Computed values

| formula | space group | functional | volume per atom [A^3/atom] | measured |
|---|---|---|---|---|
| SbSI | F-43m | r2SCAN+rVV10 | 34.7 | SbSI (Pnma): volume 29.73 Å³/atom (diffraction) |